We ran PET-OMat-S (machine-learned potential) on KNaSnPbBr6 (R3) and found that its bulk modulus is 17 GPa.
When the lanthanum gold antimonide La2AuSb (P4/mmm) is calculated with HSE06, the density of states within about 0.2 eV of the Fermi level is 0.694 states/eV per atom and the mean Fermi velocity is 4.015 10⁵ m/s.
When SnPb2SiO8 (P2/m) is calculated with MACE-MPA-0 (machine-learned potential), the bulk modulus is 165 GPa.
When the lead magnesium tin telluride PbMgSnTe3 (Imm2) is calculated with r²SCAN, the lowest optical phonon at the zone centre (negative if imaginary) is -40.46 cm⁻¹.
When the titanium vanadium tantalum sulfide TiVTaS6 (P3m1) (fixed TiSnTaS6 cell) is calculated with HSE06+D3(BJ), the net magnetic moment is 0.1 μB per atom.
When Y2NS (P6_3/mmc) is calculated with HSE06, the computed band gap is 0.0 eV.
We ran LDA on D022 NbAl3 and found that its density of states within about 0.4 eV of the Fermi level is 0.171 states/eV per atom.
When intermetallic Ta2NbWRu2 (Cmmm) (under 15 GPa) is calculated with PBEsol (remark: without LO-TO splitting), the highest zone-center phonon frequency is 266 cm⁻¹.
We ran GW (G0W0@r2SCAN) on KRbLaYTeS3 (Pm) and found that its computed band gap is 3.2 eV.
We ran revPBE0 on Al2PSb (P3m1) (+1.5% uniaxial strain along [11-20]) and found that its computed smallest direct gap is 1.534 eV.
When KNa2YCl6 (R3) is calculated with LDA, the formation energy is -2.2 eV per atom.
When Zn4STe3 (Pmm2) is calculated with r2SCAN+D3(BJ)-ATM, the volume is 26 Å³ per atom.
We ran HISS on SrTiP2O8 (C2/m) (fixed SrHfP2O8 cell) and found that its computed band gap is 5.0 eV. In experiments on unstrained SrTiP2O8 (phase not stated), the optical gap is 3.6 eV (UV absorption edge, UV-Vis absorption).
We ran mBEEF on the scandium indium yttrium nitride Sc2InYN4 (Cm) and found that its mean electron effective mass is 0.45 electron masses.
We ran r²SCAN on intermetallic TiMo6Ga (Amm2) and found that its volume is 16 Å³ per atom.
When the calcium palladium silver phosphide Ca2PdAgP2 (P-6m2) (fixed Ca2PdCuP2 cell) is calculated with HSEsol+SOC, the computed band gap is 0.0 eV.
We ran HSE06 on the cadmium mercury zinc sulfide Cd3Hg2Zn3S8 (P3m1) (under 3 GPa) and found that its lowest optical phonon at the zone centre (negative if imaginary) is 17.30 cm⁻¹.
When intermetallic BaZn (Cmcm) is calculated with LDA, the density of states within about 0.4 eV of the Fermi level is 0.929 states/eV per atom.
We ran AM05 on HgBeZn2S2Se2 (P2) (+4.5% [001]/[010] shear strain) and found that its computed band gap is 1.1 eV.
We ran HSE06 on AlB2N2P (I-4m2) (uniaxial strain ∥ [001]: +3%, transverse dimensions constant) and found that its computed smallest direct gap is 2.295 eV.
When intermetallic Zr2AgAl (P4/mmm) (uniaxial strain ∥ [110]: +1.5%, transverse dimensions constant) is calculated with PBEsol (remark: doubtful: the average over energy may be far from the value at the Fermi level itself, and can even change the other way), the density of states within about 0.2 eV of the Fermi level is 0.803 states/eV per atom.
We ran HSE06 on the titanium tantalum vanadium carbide TiTaVC2 (C2) and found that its density of states within about 0.4 eV of the Fermi level is 0.320 states/eV per atom and its energy of mixing from TiTa2C2 and TiV2C2 in the Immm structure is 47.93 meV/atom.
When MgSnP2O8 (C2/m) ((100) in-plane biaxial strain of -0.5%) is calculated with r²SCAN, the static dielectric constant is 8.
We ran LDA on intermetallic TiHfIr2 (P4/mmm) (fixed ScHfIr2 cell) and found that its density of states within about 0.2 eV of the Fermi level is 0.968 states/eV per atom and its mean Fermi velocity is 2.803 10⁵ m/s.
We ran PBEsol on the calcium gold oxide CaAuO2 (C2/m) and found that its hole mass (harmonic mean over directions) is 0.600 m_e, its shear modulus (Hill average) is 39.70 GPa, its Young's modulus (Hill average) is 105.7 GPa, its Poisson's ratio (Hill average) is 0.331 and its longitudinal speed of sound in a polycrystal is 4.398 km/s.
We ran PBEsol on the gold copper aluminum oxide AuCuAl2O4 (P-6m2) and found that its static dielectric constant is 11.
When the calcium iridium hydride Ca2IrH5 (I4mm) (fixed Sr2IrH5 cell) is calculated with vdW-DF-C09, the computed band gap is 0.8 eV.
When the barium tin fluoride BaSnF6 (R-3m) (+1% uniaxial strain parallel to [11-20]) is calculated with r2SCAN+SOC, the energy relative to the unstrained cell is 0.340 meV/atom and the uniaxial stress, positive in tension is 0.727 GPa.
We ran AM05 on In3Sn2PbSb3 (R3) and found that its volume is 29 Å³ per atom.
When Ta2VSi2Ge (Cmmm) is calculated with HSE06, the lowest optical phonon at the zone centre (negative if imaginary) is -118.1 cm⁻¹.
When CuAl2PSe2 (I-4m2) is calculated with PET-OMat-S (machine-learned potential), the formation energy is -0.6 eV per atom.
When Sn4SeS3 (Cm) is calculated with rVV10, the computed band gap is 0.6 eV. When SnS0.75Se0.25 (alloy, orthorhombic, Pnma) is measured, the smallest direct gap is 1.2 eV (film, UV-Vis transmission).